Computed values

At the GFN1-xTB (tight binding) level, Pb4SnSe4Te (space group R3m, No. 160) shows an average volume per atom of 25.9 Å³/atom.
According to PET-OMat-S (machine-learned potential), In4AsSb3 (space group I-42m) has an average volume per atom of 34.7 Å³/atom.
At the SevenNet-0 (machine-learned potential) level, Bi2O2Te (space group I4/mmm, No. 139) shows an average volume per atom of 20.8 Å³/atom.
According to SOGGA11, YTiTaO6 (space group P-31c, No. 163) has an average volume per atom of 13.0 Å³/atom.
At the r2SCAN level, C3H9Br2IS (space group C2/c) (at 2 GPa) shows an average volume per atom of 13.2 Å³/atom. Measurements on C3H9Br2IS (C2/c) at ambient pressure find a volume of 15.46 Å³/atom (293 K, diffraction).
At the PBEsol level, CaAgBi (space group P63mc) (at 2 GPa) shows an average volume per atom of 24.7 Å³/atom.
At the SevenNet-l3i5+D3(BJ) (machine-learned potential) level, C26H8Br2F14N2O4 (space group P-1, No. 2) (under 0.5 GPa pressure) shows an average volume per atom of 11.1 Å³/atom. Experiment gives C26H8Br2F14N2O4 (P-1) at ambient pressure a volume of 11.57 Å³/atom (100 K, diffraction).
At the r2SCAN level, Nb3Mo2Co (space group Cmmm, No. 65) shows an average volume per atom of 16.1 Å³/atom.